Simulation summary

compound  symmetry  case  method  remark  result  observed
YScCu2O2Se2  P4mm  -  SevenNet-0+D3(BJ) (machine-learned potential)  without LO-TO splitting  highest phonon wavenumber at q = 0 (without LO–TO splitting) 509 cm^-1  -
cubic CuGaAl  F-43m  -  LDA  without LO-TO splitting  highest phonon wavenumber at q = 0 (without LO–TO splitting) 272 cm^-1  -
AgBr  F-43m  -  GFN1-xTB (tight binding)  -  theoretical VBM–CBM gap 2.61 eV  AgBr (Fm-3m): band gap = 2.71 eV
tetragonal Hf$_2$SnGeO$_8$  I-4m2  -  sX-LDA  -  theoretical VBM–CBM gap 4.81 eV  -
trigonal Sb$_3$AlN$_3$P  P3m1  -  HSE  doubtful: it includes the strain energy of another functional's geometry  formation energy 0.27 eV per atom  -
tetragonal LuScV$_2$O$_8$  I-4  -  HSE  doubtful  hole effective mass (harmonic mean over directions) 2.013 m₀  -
tetragonal TiRh$_3$In$_2$  P4/mmm  -  HSE  -  DOS within ~0.2 eV of E$_F$ 0.300 states/eV per atom  -
cubic TiRh$_7$  Fm-3m  +3% isotropic strain within the (001) plane  GGA-PBEsol  -  DOS within ~0.2 eV of E$_F$ 0.944 states/eV per atom; strain energy 31.13 meV per atom; mean in-plane stress (negative in compression) 11.51 GPa  -
orthorhombic BaAu$_2$P$_4$  Fddd  +1% isotropic strain within the (010) plane  HSE  without LO-TO splitting  highest phonon wavenumber at q = 0 (without LO–TO splitting) 470 cm^-1  -
B2 RuAl  Pm-3m  -  PBEsol+DMFT  -  max. long-lived d moment (PM state) 0.144 μB; highest instantaneous on-site magnetic moment of the d electrons 1.409 μB; ratio of the quasiparticle effective mass to the band mass 1.199  -
ε-tetramanganese nitride  -  P = 3 GPa  r²SCAN  without LO-TO splitting  highest phonon wavenumber at q = 0 (without LO–TO splitting) 575 cm^-1  -
tetragonal Co$_3$CuAl$_2$  P4mm  +3% isotropic strain within the (001) plane  PBEsol+DMFT  -  theoretical VBM–CBM gap 0.00 eV  -